Calculated properties

At the HSE06@PBE level, CsCl-type CsI (space group Pm-3m) (-3.6% biaxial strain in the (110) plane) shows a calculated VBM–CBM gap of 4.60 eV. Measurements on unstrained CsI (Pm-3m) find a band gap of 6.2 eV.
According to PBE, rhombohedral CuAlC2O6 (space group R-3) (remark: doubtful: it includes the strain energy of another functional's geometry) has a formation energy from the elements of -1.55 eV/atom.
According to PBE, monoclinic HfWO4 (space group Pc) ((001) plane strained biaxially by -0.5%) has an a-axis lattice constant of 5.036 Å, a lattice parameter b of 5.044 Å, a unit-cell edge length c of 5.356 Å, a density of 10.64 g cm⁻³, a ⟨d_NN⟩ of 2.055 Å and a shortest W–neighbor distance in the first coordination shell of 1.998 Å.
According to r2SCAN+rVV10, trigonal WMoSe3S (space group P3m1) (remark: doubtful: it includes the strain energy of another functional's geometry) has a formation energy from the elements of -0.75 eV/atom.
At the PBE level, beta-Co (P = 10 GPa) shows a net spin moment of 1.61 μB per atom. Experiment gives Co (fcc, Fm-3m) at ambient pressure a saturation moment per atom of 1.7 μB (approximate value).
According to PBE, monoclinic HfZrNb2O8 (space group Pm) (in the HfZrTi2O8 lattice) has a D(E) averaged from about 0.4 eV below to about 0.4 eV above E_F of 0.436 states/eV per atom.
At the GFN1-xTB (tight binding) level, orthorhombic ordered Ge0.25Si0.75 (space group Pmn2_1) shows an atomic volume of 22.5 A^3/atom.
At the MACE-MPA-0 (machine-learned potential) level, tetragonal KYHf2O6 (space group P4/mmm) shows a K_0 of 167 GPa.
According to HSE06, Ti3VO8 (space group P2/m) has a net spin moment of 0.08 μB per atom.
According to PBEsol, cubic CuRh2O4 (space group Fd-3m) (+1.5% [110] uniaxial strain, lateral dimensions fixed) (remark: doubtful) has a D(E) averaged from about 0.4 eV below to about 0.4 eV above E_F of 0.645 states/eV per atom, a degree of spin polarisation around E_F of -28.29 % and a stress along the uniaxial loading direction (positive for tension) of 3.516 GPa.
According to PBEsol, tetragonal ordered CdS0.5Se0.5 (space group P-4m2) (applied [100]–[001] shear of +2.4%) has a total energy per atom referenced to zero strain of 1.134 meV/atom and a τ of 0.577 GPa.
According to PBE+rVV10L, trigonal Ti2TaWCo8 (space group P3m1) (remark: doubtful: it includes the strain energy of another functional's geometry) has a formation energy from the elements of -0.20 eV/atom.
At the MACE-MPA-0 (machine-learned potential) level, Ge2TiSnO6 (space group P4mm) (remark: without LO-TO splitting) shows a highest-frequency Γ mode without LO–TO splitting of 865 1/cm.
According to PBEsol, Na2TaNbO6 (space group P4/m) has an electron band mass of 0.41 m_e.
At the PBE level, Sn3HfF10 (space group Pmmm) shows a formation energy from the elements of -2.67 eV/atom.
According to WC, rhombohedral BaTiO3 (space group R3m) has a calculated VBM–CBM gap of 2.33 eV. In the lab, BaTiO3 (tetragonal perovskite) shows a band gap of 3.2 eV (approximate value).